{"formula": "In₅PAs₂Sb₂", "sg": "No. 160", "case": "at 1 GPa", "xc": "DFT-PBE", "volume [A^3/atom]": 30.9}
{"formula": "ordered Ge₀.₈₇₅Sn₀.₁₂₅", "sg": "No. 8", "xc": "MACE-MPA-0 (machine-learned potential)", "heat of formation [eV/atom]": 0.02}
{"formula": "TiNbN2", "sg": "P4/mmm", "case": "+1% uniaxial strain along [110]", "xc": "DFT-PBEsol", "density of states within about 0.2 eV of the Fermi energy [states/eV per atom]": 0.454, "mean Fermi speed [10⁵ m/s]": 8.063}
{"formula": "AlBa₃PO₇", "sg": "No. 186", "xc": "DFT-PBE", "volume [A^3/atom]": 18.3}
{"formula": "PtTe₂", "case": "2D sheet", "xc": "rSCAN", "CBM depth below vacuum [eV]": 4.14}
{"formula": "SnSe2", "sg": "Fd-3m", "case": "on the lattice of SnS2", "xc": "DFT (LDA)", "density of states within about 0.4 eV of the Fermi energy [states/eV per atom]": 0.315}
{"formula": "AlWN₂", "sg": "No. 25", "xc": "SCAN", "density of states within about 0.2 eV of the Fermi energy [states/eV per atom]": 0.219, "mean Fermi speed [10⁵ m/s]": 5.638}
{"formula": "GeZrO₃", "sg": "No. 38", "case": "at the lattice parameters of GeSnO₃", "xc": "HSE06@PBE", "calculated minimum direct energy gap [eV]": 4.138}
{"formula": "BiLiSCl₂", "sg": "No. 63", "xc": "r2SCAN+D3(BJ)", "density [g/cm^3]": 4.910, "mean NN distance [angstrom]": 2.537, "unit cell dimension a [angstrom]": 3.872, "lattice parameter b [angstrom]": 12.26, "cell length c [angstrom]": 9.085, "mean distance between the lithium site and the 2 closest atoms [angstrom]": 2.406}
{"formula": "GeBiSbS₄", "sg": "No. 119", "xc": "DFT-PBE", "volume [A^3/atom]": 24.2}
{"formula": "Cd6S5Se", "sg": "P3m1", "xc": "MACE-MPA-0 (machine-learned potential)", "heat of formation [eV/atom]": -0.64}
{"formula": "WTiO₅", "sg": "No. 107", "xc": "DFT (r2SCAN)", "volume [A^3/atom]": 17.4}
{"formula": "Cd₃BeO₄", "sg": "No. 121", "xc": "PET-OMat-S (machine-learned potential)", "C44 [GPa]": 47.18, "Hill-averaged Poisson ratio": 0.371, "longitudinal sound speed in the polycrystalline material [km s⁻¹]": 5.007, "transverse elastic wave velocity in the polycrystal [km s⁻¹]": 2.270, "elastic Debye temperature θD [K]": 318.3}
{"formula": "VTi₅O₁₀", "sg": "No. 38", "xc": "DFT-PBEsol", "heat of formation [eV/atom]": -2.93}
{"formula": "Hf₃GeO₈", "sg": "No. 65", "xc": "MACE-MPA-0+D3(BJ) (machine-learned potential)", "heat of formation [eV/atom]": -3.24}
{"formula": "B2 PdCu", "sg": "No. 221", "xc": "SCAN", "bulk modulus B [GPa]": 181}
{"formula": "cubic BP", "case": "under uniaxial strain of -3% in the [111] direction", "xc": "DFT-PBEsol", "calculated band gap [eV]": 0.79, "experiment": "unstrained BP (F-43m): band gap 2.0 eV (300 K)"}
{"formula": "Ge3Si", "sg": "P3m1", "case": "-1.5% uniaxial strain along [0001], other dimensions held", "xc": "GFN1-xTB (tight binding)", "E_strain [meV/atom]": 2.422, "uniaxial normal stress (compression negative) [GPa]": -2.192}
{"formula": "Mg₂LiNaF₆", "sg": "No. 38", "case": "at 5 GPa", "xc": "DFT (LDA)", "calculated band gap [eV]": 7.29}
{"formula": "ordered CoGe₀.₁₂₅Si₀.₈₇₅", "sg": "No. 146", "xc": "DFT-PBE", "heat of formation [eV/atom]": -0.55}
{"formula": "NiPtIrFe₃", "sg": "No. 99", "xc": "DFT-PBEsol", "remark": "not the ground state", "heat of formation [eV/atom]": 0.04}
{"formula": "3C-SiC", "sg": "No. 216", "case": "(001) biaxial strain, ε = -1%", "xc": "GFN1-xTB (tight binding)", "volume [A^3/atom]": 11.1, "experiment": "unstrained SiC (F-43m): volume 10.35 Å³/atom (diffraction)"}
{"formula": "L10 FePt", "sg": "P4/mmm", "case": "+1.6% biaxial strain in the (001) plane", "xc": "SevenNet-0 (machine-learned potential)", "volume [A^3/atom]": 14.3, "experiment": "unstrained FePt (P4/mmm): volume 13.80 Å³/atom (diffraction)"}
{"formula": "GaBP₂", "sg": "No. 156", "case": "under biaxial strain of +2% in the (0001) plane, other dimensions fixed", "xc": "DFT-PBEsol", "min. optical phonon freq. at Γ (imag. as negative) [cm-1]": 117.6}
{"formula": "AlInScN₃", "sg": "No. 107", "case": "(001) biaxial strain, ε = +1.5%", "xc": "DFT (LDA)", "calculated band gap [eV]": 0.74}
{"formula": "BaSrHf2O6", "sg": "P4/mmm", "xc": "DFT-PBE", "heat of formation [eV/atom]": -3.39}
{"formula": "Hf₂SnSiO₈", "sg": "No. 44", "xc": "DFT-PBEsol", "heat of formation [eV/atom]": -2.85}
{"formula": "ordered Ta₀.₂₅Nb₀.₇₅N", "sg": "No. 156", "case": "at 3 GPa", "xc": "DFT (LDA)", "change in cell volume [%]": -0.856}
{"formula": "AlIn₃N₂Sb₂", "sg": "No. 35", "case": "at 3 GPa", "xc": "DFT (r2SCAN)", "unit cell dimension a [angstrom]": 6.669, "lattice parameter b [angstrom]": 8.499, "cell length c [angstrom]": 6.019, "density [g/cm^3]": 6.260, "mean NN distance [angstrom]": 2.207, "shortest N–neighbor distance in the first coordination shell [angstrom]": 1.843}
{"formula": "zinc-blende AlP", "sg": "F-43m", "case": "-3% uniaxial strain along [110]", "xc": "DFT-PBEsol", "calculated band gap [eV]": 1.16, "experiment": "unstrained AlP (zincblende, F-43m): band gap 2.49 eV (0 K, indirect)"}
{"formula": "FeNi", "sg": "No. 221", "case": "at the lattice parameters of NiZn", "xc": "DFT-PBEsol", "density of states within about 0.2 eV of the Fermi energy [states/eV per atom]": 1.622, "mean Fermi speed [10⁵ m/s]": 2.629, "spin polarisation in the vicinity of the Fermi level [%]": -78.86, "largest local magnetic moment (spin contribution) [μ_B]": 2.761, "experiment": "unstrained Fe0.5Ni0.5 (alloy, Fm-3m): ordered moment 2.54 μB (single crystal, for Fe, 300 K, disordered, neutron scattering)"}
{"formula": "GaZn₂CuSe₄", "sg": "No. 160", "case": "(0001) biaxial strain, ε = -1%", "xc": "DFT (LDA)", "volume [A^3/atom]": 21.5}